Simulation summary

We ran BEEF-vdW on In4GaAsSb4 (space group Imm2) and found that its min. optical phonon freq. at Γ (imag. as negative) is 30.01 cm-1.
When perovskite YGaO3 (space group Pnma) is calculated with r2SCAN, the cell volume per atom is 11.0 Å^3/atom.
We ran MS-B86bl on MnV3P2 (space group I4mm) and found that its cell volume per atom is 12.8 Å^3/atom.
In the lab, Lu2V2O7 (Fd-3m) at ambient pressure shows an ordered moment of 0.97 μB (powder, for V, 5 K, SQUID saturation moment per V). We ran revTPSS on pyrochlore Lu2V2O7 (under 3 GPa pressure) and found that its DOS within ~0.4 eV of E_F is 0.302 states/eV per atom, its spin polarisation of the electronic states near the Fermi level is 99.25 % and its maximum site-projected spin moment is 0.979 Bohr magnetons.
When V2MoAu (space group P4/nmm) is calculated with r2SCAN, the lattice parameter along the a axis is 3.099 Å, the c is 12.39 Å, the mass density is 11.02 g/cm3 and the average nearest-neighbour interatomic distance is 2.640 Å.
When cubic spinel cadmium indate (uniaxial [001] strain of +1%) is calculated with HSE06 (remark: without LO-TO splitting), the top zone-centre optical mode is 609 cm-1.
When Ga3BN3P (space group P3m1) is calculated with PBEsol+D3(BJ)-ATM, the cell volume per atom is 11.4 Å^3/atom.
When HfAuIn intermetallic (space group P4/nmm) is calculated with PET-MAD-S 1.6 (machine-learned potential), the energy per atom referenced to the F-43m structure is 117.6 meV per atom.
We ran LDA (VWN) on RhIn2 intermetallic (space group P4/mmm) and found that its DOS within ~0.2 eV of E_F is 0.510 states/eV per atom and its avg. Fermi velocity v_F is 6.876 10⁵ m/s.
When KNaYScTe4 (space group P2/m) is calculated with r2SCAN (remark: doubtful), the static dielectric constant is 17.0.
We ran r2SCAN on Rh2CuAl3 (space group P4/mmm) and found that its DOS within ~0.2 eV of E_F is 0.220 states/eV per atom, its free-carrier plasma energy averaged over all directions is 4.829 eV, its basal-plane Drude plasma energy ħω_p is 4.657 eV, its Drude plasma frequency for light polarized along c is 5.154 eV, its ⟨ρλ⟩ (orientational average) is 16.94 10⁻¹⁶ Ω m² and its in-plane ρ_0 × λ (⊥ c) is 19.72 10⁻¹⁶ Ω m².
When Mn2Ga2S5 (manganese gallium sulfide) (space group P-3m1) is calculated with v2-sregTM (remark: not the ground state), the spin polarisation of the electronic states near the Fermi level is 29.95 % and the maximum site-projected spin moment is 4.341 Bohr magnetons.
We ran MACE-MPA-0+D3(BJ) (machine-learned potential) on CsZn2BO3Cl2 (space group R32) and found that its formation energy is -2.00 eV/atom.
When In2GaTeSe2 (space group P3m1) (uniaxial [11-20] strain of -1.6%) is calculated with HSE06+D3(BJ), the calculated lowest direct band-gap energy E_dir is 0.750 eV.
We ran PBEsol on dimanganese boride (space group I4/mcm) (remark: without LO-TO splitting) and found that its top zone-centre optical mode is 636 cm-1.
We ran r2SCAN on Fe3Ge (space group Fm-3m) (+2% biaxial strain in the (110) plane) and found that its min. optical phonon freq. at Γ (imag. as negative) is 169.6 cm-1.
We ran HISS on Sn5Si3 (tin silicide) (space group Amm2) and found that its cell volume per atom is 28.4 Å^3/atom.
Experiment gives unstrained SnS (Pnma) a thermal conductivity of 1.918 W/(m K) (polycrystal, 99% dense, 323 K, total conductivity from thermal diffusivity). When alpha-tin monosulfide ((100) in-plane biaxial strain of +1%) is calculated with PBEsol (remark: doubtful: it relaxed to a cell whose proportions differ from the given one's by over 8%), the min. optical phonon freq. at Γ (imag. as negative) is 39.68 cm-1, the direction-averaged lattice contribution to the thermal conductivity at 300 K is 1.907 W/(m·K) and the lattice thermal conductivity (κ_xx + κ_yy + κ_zz)/3 at 300 K with one isotope per element is 1.938 W/(m·K).
We ran HSE12 on TiNH (space group F-43m) and found that its min. optical phonon freq. at Γ (imag. as negative) is 126.6 cm-1.
We ran r2SCAN+rVV10 on Sn3TaSe6Te2 (space group P2/m) and found that its min. optical phonon freq. at Γ (imag. as negative) is -109.3 cm-1.
We ran HSE06 on Sc4PSe3 (space group Pm-3m) ((111) in-plane biaxial strain of +2%) (remark: without LO-TO splitting) and found that its top zone-centre optical mode is 285 cm-1.
We ran PBEsol on Li2InGaSe4 (lithium indium gallium selenide) (space group I-4) (under 4.5 GPa pressure) and found that its calculated bandgap is 2.08 eV.
We ran r2SCAN0 on BaTeI (space group Immm) and found that its calculated bandgap is 2.60 eV.
We ran r2SCAN on BaCa intermetallic (space group Pmmn) and found that its calculated bandgap is 0.00 eV.